{"formula": "YRhPdIn", "sg": "F-43m", "xc": "PET-OMat-S (machine-learned potential)", "single-crystal elastic constant C11 [GPa]": 110.7, "single-crystal elastic constant C12 [GPa]": 111.5, "single-crystal elastic constant C44 [GPa]": 41.53}
{"formula": "In3NSb2", "sg": "P3m1, #156", "xc": "hybrid DFT (HSE06)", "V/N [A^3/atom]": 27.9}
{"formula": "Ag2CuAuSb2", "sg": "P-4m2, #115", "xc": "PET-MAD-S 1.6 (machine-learned potential)", "V/N [A^3/atom]": 20.2}
{"formula": "MgGa2GeN4", "sg": "I-42m", "xc": "DFT (r2SCAN)", "ρ_calc [g/cm3]": 5.250, "mean nearest-neighbor separation [Å]": 1.915, "lattice parameter a [Å]": 4.578, "lattice constant c [Å]": 8.827, "average distance from the Ga site to its 4 nearest neighbors [Å]": 1.959}
{"formula": "Ti3MoC2N2", "sg": "Cmmm", "xc": "GFN1-xTB (tight binding)", "remark": "without LO-TO splitting", "highest-frequency Γ mode without LO–TO splitting [cm^-1]": 564}
{"formula": "NaHSe", "sg": "Ama2, #40", "xc": "DFT (PBEsol)", "calculated bandgap energy [eV]": 2.47}
{"formula": "LiRhSe2", "sg": "R-3m", "xc": "hybrid DFT (HSE06)", "B0 [GPa]": 60}
{"formula": "MgAg2Al2", "sg": "C2/m", "case": "+1.2% biaxial strain in the (001) plane", "xc": "DFT (LDA)", "average DOS within approximately ±0.2 eV of the Fermi level [states/eV per atom]": 0.247, "mean biaxial stress (tension positive) [GPa]": 1.017}
{"formula": "AgAl3As2Te2", "sg": "P-4m2, #115", "xc": "DFT (PBEsol)", "remark": "doubtful", "⟨ε∞⟩": 9.756, "Tr(κL)/3 at 300 K [W/mK]": 3.544, "phonon thermal conductivity along the c-axis at 300 K [W/mK]": 1.542, "directionally averaged lattice thermal conductivity at 300 K without isotope scattering [W/mK]": 3.573, "mean long-wavelength refractive index": 3.123}
{"formula": "pyrochlore-type Sc2Si2O7", "case": "-3% biaxial strain in the (111) plane", "xc": "DFT (PBEsol)", "V/N [A^3/atom]": 8.8, "experimental value": "unstrained Sc2Si2O7 (C2/m): volume = 11.47 Å³/atom (diffraction)"}
{"formula": "W2O2IBr3", "sg": "P1", "xc": "optB88-vdW", "average DOS within approximately ±0.2 eV of the Fermi level [states/eV per atom]": 0.285}
{"formula": "2H-WSe2", "case": "+2.25% biaxial strain in the (0001) plane", "xc": "PET-OMat-S+D3(BJ) (machine-learned potential)", "remark": "without LO-TO splitting", "highest-frequency Γ mode without LO–TO splitting [cm^-1]": 299, "experimental value": "unstrained WSe2 (P63/mmc): highest zone-centre phonon = 310 cm⁻¹ (resonant Raman scattering)"}
{"formula": "CsNaCl2", "sg": "P4/nmm", "xc": "optPBE-vdW", "softest optical mode frequency at q = 0 (negative if unstable) [cm^-1]": 28.01}
{"formula": "ZnPt2In", "sg": "Pmm2, #25", "xc": "DFT (PBEsol)", "remark": "without LO-TO splitting", "highest-frequency Γ mode without LO–TO splitting [cm^-1]": 196}
{"formula": "Y3GeS2", "sg": "P-3m1, #164", "xc": "DFT (LDA)", "calculated bandgap energy [eV]": 0.00}
{"formula": "ScZrRuCu", "sg": "F-43m, #216", "xc": "DFT (r2SCAN)", "average DOS within approximately ±0.2 eV of the Fermi level [states/eV per atom]": 0.587, "orientationally averaged unscreened plasma frequency [eV]": 4.591, "directionally averaged resistivity–mean free path product [10⁻¹⁶ Ω m²]": 11.66}